Computed values

According to SevenNet-0 (machine-learned potential), a neutral P vacancy in NbP in I41md (under +1% of biaxial strain in the (001) plane, 36-atom cell, P-rich) has a formation energy of 2.9 eV.

According to PW91, the (11-20) surface of Fe2Ni2AsP in R-3m (7.4 Å film) has a work function of 4.3 eV.

According to PBEsol, NdRh2Si2 (100) in #139 (film thickness 8.0 Å) has a surface energy of 2.0 J/m².

According to PBE, Li substituting for Ga in TiCu6Ga in P4/mmm (1 in 4) has a substitution energy of 0.3 eV.

According to PBEsol, Rh2Al9 in #14 has a density of states within about 0.4 eV of the Fermi level of 0.245 states/eV per atom.

At the PBE+U+D3 level, an atomically thin sheet of SnCuO2 in #99 (2-layer stack) shows a work function of 4.9 eV.

According to PBE, the neutral V_Au defect in KRbAu2 in #225 (32-atom supercell) (remark: doubtful) has a net spin moment of the cell of 0.244 μB and a largest spin moment on one atom of 0.002 μB.

According to PBE, the neutral Ga_i defect in In2GaN3 in #156 (36-atom supercell) has a largest shift of a host atom of 1.323 Å.

According to rev-vdW-DF2, an atomically thin sheet of HfPtS4 in #12 (2-layer stack) has a calculated band gap of 0.9 eV.

According to PBE, a neutral Y vacancy in YMgBiSb in P4/nmm (32-atom cell) (remark: doubtful) has a density of states within about 0.4 eV of the Fermi level of 0.385 states/eV per atom.

According to MACE-MPA-0 (machine-learned potential), the neutral Cu_i defect in ZnAlInSe4 in #82 (35-atom supercell, referenced to the pure elements) has a formation energy of 0.2 eV.

At the LDA level, BaSrCuO3 (010) in #44 (film thickness 6.0 Å) shows a surface energy of 1.1 J/m².

At the PBE level, BaSrCd2 in Fm-3m shows a volume of 36 Å³ per atom.

According to LDA (VWN), an atomically thin sheet of HfSeTe in #156 (3-layer stack) has a density of states within about 0.2 eV of the Fermi level of 0.238 states/eV per atom.

According to PW91, the N_O defect (site 5 of 5) in matteuccite (NaH3SO5) (doped with 10% nitrogen) has a net spin moment of the cell of 1 μB and a largest spin moment on one atom of 0.622 μB.

At the PBE level, RbLaCl4 in #166 shows a formation energy of -2.3 eV per atom.

According to PBEsol, a (0001)-oriented surface of aluminum monophosphide (AlP) in #166 (film thickness 6.6 Å) has an ionization energy of 5.6 eV.

At the r2SCAN level, a neutral vanadium antisite on the hafnium site (site 2 of 2) in Hf2TiVO8 in #1 (36-atom supercell) shows a calculated widest gap near the Fermi level of 1.627 eV and a calculated gap between filled and empty levels of 0.728 eV.

According to PBE, CoPtAl2 in #26 (remark: doubtful: it includes the strain energy of another functional's geometry) has a formation energy of -0.6 eV per atom.

At the EAM (force field) level, Pt4Pd in #12 (remark: without LO-TO splitting) shows a highest zone-center phonon of 183 cm⁻¹.

In experiments on In3AlP4 (alloy, P63mc), the band gap is 2.05 eV (nanostructure, 300 K, cathodoluminescence). According to PBEsol, In3AlP4 in #38 has a calculated band gap of 1.0 eV.

According to r2SCAN, the Sb_Si defect (next to 3 Ge, 5 Mo and 2 Si) in Mo3GeSi5 in #42 (site fraction 1/15) has a substitution energy of 2.3 eV.

At the PBEsol level, Ga3NAs2 (100) in #44 (film thickness 5.6 Å) shows a calculated smallest direct gap of 0.890 eV.

According to PET-OMat-S (machine-learned potential), YScInN3 (100) in #12 (film thickness 9.8 Å) has a surface energy of 2.1 J/m².